Calculated properties

We ran MACE-MPA-0 (machine-learned potential) on Ba3SSe2 (P-3m1) and found that its shear modulus (Hill average) is 24.28 GPa, its Young's modulus (Hill average) is 61.30 GPa, its elastic constant C11 is 73.67 GPa, its elastic constant C12 is 25.66 GPa, its elastic constant C13 is 29.86 GPa and its elastic constant C33 is 69.29 GPa.

We ran PET-MAD-S 1.6 (machine-learned potential) on AuAg9 (No. 47) and found that its shear modulus (Hill average) is 29.39 GPa, its Young's modulus (Hill average) is 79.33 GPa, its Poisson's ratio (Hill average) is 0.349, its longitudinal speed of sound in a polycrystal is 3.385 km/s, its transverse speed of sound in a polycrystal is 1.628 km/s and its elastic Debye temperature is 209.9 K.

We ran PBEsol on SnMg2K4Si (No. 38) and found that its shear modulus (Hill average) is 8.94 GPa, its Young's modulus (Hill average) is 22.44 GPa, its Poisson's ratio (Hill average) is 0.254, its longitudinal speed of sound in a polycrystal is 3.647 km/s, its transverse speed of sound in a polycrystal is 2.094 km/s and its elastic Debye temperature is 210.1 K.

We ran MACE-MPA-0 (machine-learned potential) on Bi2PbO6 (No. 162) and found that its shear modulus (Hill average) is 30.77 GPa, its Young's modulus (Hill average) is 79.96 GPa, its elastic constant C11 is 159.4 GPa, its elastic constant C12 is 86.79 GPa, its elastic constant C13 is 40.36 GPa and its elastic constant C33 is 56.65 GPa.

When Cd5MgS3Se3 (P3m1) is calculated with SevenNet-l3i5 (machine-learned potential), the shear modulus (Hill average) is 15.43 GPa, the Young's modulus (Hill average) is 41.89 GPa, the elastic constant C11 is 70.64 GPa, the elastic constant C12 is 41.08 GPa, the elastic constant C13 is 34.41 GPa and the elastic constant C33 is 79.33 GPa.

We ran PET-OMat-S (machine-learned potential) on Ag3NiPt2 (No. 12) (on the lattice of Pt2NiCu3) and found that its shear modulus (Hill average) is 106.8 GPa, its Young's modulus (Hill average) is 293.1 GPa, its Poisson's ratio (Hill average) is 0.372, its longitudinal speed of sound in a polycrystal is 5.649 km/s, its transverse speed of sound in a polycrystal is 2.552 km/s and its elastic Debye temperature is 364.1 K.

When PbZnCu2S2Se2 (No. 42) is calculated with PET-MAD-S 1.6 (machine-learned potential), the shear modulus (Hill average) is 23.56 GPa, the Young's modulus (Hill average) is 62.83 GPa, the Poisson's ratio (Hill average) is 0.333, the longitudinal speed of sound in a polycrystal is 4.033 km/s, the transverse speed of sound in a polycrystal is 2.017 km/s and the elastic Debye temperature is 239.4 K.

We ran MACE-MPA-0 (machine-learned potential) on Al2S3 (No. 109) (on the lattice of Al2Se3) and found that its shear modulus (Hill average) is 16.72 GPa, its Young's modulus (Hill average) is 38.23 GPa, its elastic constant C11 is 55.90 GPa, its elastic constant C12 is -0.72 GPa, its elastic constant C13 is 2.95 GPa and its elastic constant C33 is 39.81 GPa.

We ran PET-OMAD-S (machine-learned potential) on TiZr2C2 (No. 127) and found that its shear modulus (Hill average) is 115.5 GPa, its Young's modulus (Hill average) is 287.5 GPa, its elastic constant C11 is 352.7 GPa, its elastic constant C12 is 118.4 GPa, its elastic constant C13 is 96.90 GPa and its elastic constant C33 is 359.0 GPa.

We ran PET-MAD-S 1.6 (machine-learned potential) on Sn4Au3Ba2As (No. 115) and found that its shear modulus (Hill average) is 18.82 GPa, its Young's modulus (Hill average) is 50.98 GPa, its elastic constant C11 is 82.90 GPa, its elastic constant C12 is 41.00 GPa, its elastic constant C13 is 49.70 GPa and its elastic constant C33 is 79.17 GPa.

We ran r2SCAN+rVV10 on NiCl2 (P21/c) and found that its shear modulus (Hill average) is 11.84 GPa, its Young's modulus (Hill average) is 30.90 GPa and its Poisson's ratio (Hill average) is 0.305.

We ran LDA on BiInCdTe (No. 160) and found that its shear modulus (Hill average) is 16.02 GPa, its Young's modulus (Hill average) is 42.98 GPa, its elastic constant C11 is 69.53 GPa, its elastic constant C12 is 34.84 GPa, its elastic constant C13 is 30.30 GPa and its elastic constant C33 is 75.90 GPa.

We ran r2SCAN on InLaSr2Te4 (No. 10) and found that its shear modulus (Hill average) is 19.65 GPa, its Young's modulus (Hill average) is 49.56 GPa, its Poisson's ratio (Hill average) is 0.261, its longitudinal speed of sound in a polycrystal is 3.406 km/s and its transverse speed of sound in a polycrystal is 1.938 km/s.

We ran EAM (force field) on CoNiCuAl2 (P3m1) and found that its shear modulus (Hill average) is 20.98 GPa, its Young's modulus (Hill average) is 58.97 GPa, its elastic constant C11 is 131.5 GPa, its elastic constant C12 is 104.9 GPa, its elastic constant C13 is 71.47 GPa and its elastic constant C33 is 175.6 GPa.

We ran PET-OMAD-S (machine-learned potential) on InAg4Ba2Ge3 (No. 115) (on the lattice of Ba2Ag4InSn3) and found that its shear modulus (Hill average) is 16.35 GPa, its Young's modulus (Hill average) is 42.29 GPa, its elastic constant C11 is 57.19 GPa, its elastic constant C12 is 13.12 GPa, its elastic constant C13 is 28.87 GPa and its elastic constant C33 is 53.57 GPa.

When NaInTiF6 (P312) is calculated with PET-OMat-S (machine-learned potential), the shear modulus (Hill average) is 8.26 GPa, the Young's modulus (Hill average) is 22.00 GPa, the elastic constant C11 is 42.08 GPa, the elastic constant C12 is 24.13 GPa, the elastic constant C13 is 14.19 GPa and the elastic constant C33 is 22.77 GPa.

We ran PET-OMAD-S (machine-learned potential) on Al4In2P3As3 (No. 156) and found that its shear modulus (Hill average) is 33.35 GPa, its Young's modulus (Hill average) is 86.15 GPa, its elastic constant C11 is 119.9 GPa, its elastic constant C12 is 46.98 GPa, its elastic constant C13 is 38.79 GPa and its elastic constant C33 is 131.6 GPa.

We ran PET-OMat-S (machine-learned potential) on Fe2Ta (No. 227) and found that its shear modulus (Hill average) is 70.86 GPa, its Young's modulus (Hill average) is 178.1 GPa, its elastic constant C11 is 205.9 GPa, its elastic constant C12 is 80.07 GPa, its elastic constant C44 is 76.71 GPa and its Poisson's ratio (Hill average) is 0.257. In experiments on Fe2Ta (P63/mmc), the Young's modulus is 282 GPa (nanoindentation).

When ZrCuN2 (No. 156) is calculated with PET-MAD-S 1.6 (machine-learned potential), the shear modulus (Hill average) is 70.15 GPa, the Young's modulus (Hill average) is 188.8 GPa, the elastic constant C11 is 345.3 GPa, the elastic constant C12 is 139.2 GPa, the elastic constant C13 is 124.7 GPa and the elastic constant C33 is 370.6 GPa.

When C15 Ni2Pu is calculated with optPBE-vdW (remark: doubtful: the cell is unstable against strain in DFT), the shear modulus (Hill average) is 47.72 GPa, the Young's modulus (Hill average) is 126.9 GPa, the elastic constant C11 is 178.3 GPa, the elastic constant C12 is 96.74 GPa, the elastic constant C44 is 53.02 GPa and the Poisson's ratio (Hill average) is 0.329.

We ran SevenNet-l3i5 (machine-learned potential) on Lu2MgSiSe6 (No. 148) and found that its shear modulus (Hill average) is 23.10 GPa, its Young's modulus (Hill average) is 59.94 GPa, its elastic constant C11 is 73.09 GPa, its elastic constant C12 is 31.97 GPa, its elastic constant C13 is 36.35 GPa and its elastic constant C33 is 91.79 GPa.

We ran SevenNet-l3i5 (machine-learned potential) on CaGeSeO6 (P312) and found that its shear modulus (Hill average) is 52.67 GPa, its Young's modulus (Hill average) is 136.1 GPa, its elastic constant C11 is 240.2 GPa, its elastic constant C12 is 103.7 GPa, its elastic constant C13 is 52.88 GPa and its elastic constant C33 is 137.7 GPa.

When CuPdPtSc (No. 47) is calculated with PET-OMat-S (machine-learned potential), the shear modulus (Hill average) is 62.51 GPa, the Young's modulus (Hill average) is 164.9 GPa, the Poisson's ratio (Hill average) is 0.319, the longitudinal speed of sound in a polycrystal is 4.608 km/s, the transverse speed of sound in a polycrystal is 2.376 km/s and the elastic Debye temperature is 318.6 K.

When Au2Si (No. 225) is calculated with PET-OMat-S (machine-learned potential), the shear modulus (Hill average) is 28.19 GPa, the Young's modulus (Hill average) is 77.50 GPa, the elastic constant C11 is 150.5 GPa, the elastic constant C12 is 79.53 GPa, the elastic constant C44 is 24.16 GPa and the Poisson's ratio (Hill average) is 0.375.

We ran r2SCAN on InRb2H5 (No. 123) (on the lattice of K2InH5) and found that its shear modulus (Hill average) is 15.41 GPa, its Young's modulus (Hill average) is 38.65 GPa, its elastic constant C11 is 47.42 GPa, its elastic constant C12 is 3.88 GPa and its elastic constant C13 is 18.14 GPa.

We ran rVV10 on C6At6 (No. 14) and found that its shear modulus (Hill average) is 11.45 GPa, its Young's modulus (Hill average) is 29.55 GPa, its Poisson's ratio (Hill average) is 0.290, its longitudinal speed of sound in a polycrystal is 2.372 km/s and its transverse speed of sound in a polycrystal is 1.289 km/s.

We ran PBEsol on Ga2Cd (No. 139) and found that its shear modulus (Hill average) is 9.19 GPa, its Young's modulus (Hill average) is 26.19 GPa, its elastic constant C11 is 66.20 GPa, its elastic constant C12 is 55.72 GPa, its elastic constant C13 is 50.09 GPa and its elastic constant C33 is 81.82 GPa.

When Mg5La (No. 216) is calculated with PET-OMAD-S (machine-learned potential), the shear modulus (Hill average) is 8.27 GPa, the Young's modulus (Hill average) is 22.92 GPa, the elastic constant C11 is 36.83 GPa, the elastic constant C12 is 31.76 GPa, the elastic constant C44 is 17.23 GPa and the Poisson's ratio (Hill average) is 0.386.

When Ag2SnCl6 (R-3) is calculated with r2SCAN+D3(BJ), the shear modulus (Hill average) is 9.56 GPa, the Young's modulus (Hill average) is 24.70 GPa, the elastic constant C11 is 43.64 GPa, the elastic constant C12 is 22.67 GPa and the elastic constant C13 is 7.98 GPa.

We ran PET-OMat-S (machine-learned potential) on Co2Pd3Ru (No. 156) and found that its shear modulus (Hill average) is 74.77 GPa, its Young's modulus (Hill average) is 198.4 GPa, its elastic constant C11 is 329.1 GPa, its elastic constant C12 is 147.0 GPa, its elastic constant C13 is 113.5 GPa and its elastic constant C33 is 315.6 GPa.

When Al3Ni3Si (No. 166) is calculated with PET-OMat-S (machine-learned potential), the shear modulus (Hill average) is 77.78 GPa, the Young's modulus (Hill average) is 198.3 GPa, the elastic constant C11 is 271.3 GPa, the elastic constant C12 is 102.7 GPa, the elastic constant C13 is 76.11 GPa and the elastic constant C33 is 271.8 GPa.

When GaCu2AuSc4 (No. 166) is calculated with MACE-MPA-0 (machine-learned potential), the shear modulus (Hill average) is 43.11 GPa, the Young's modulus (Hill average) is 109.3 GPa, the elastic constant C11 is 144.9 GPa, the elastic constant C12 is 50.39 GPa, the elastic constant C13 is 42.43 GPa and the elastic constant C33 is 144.7 GPa.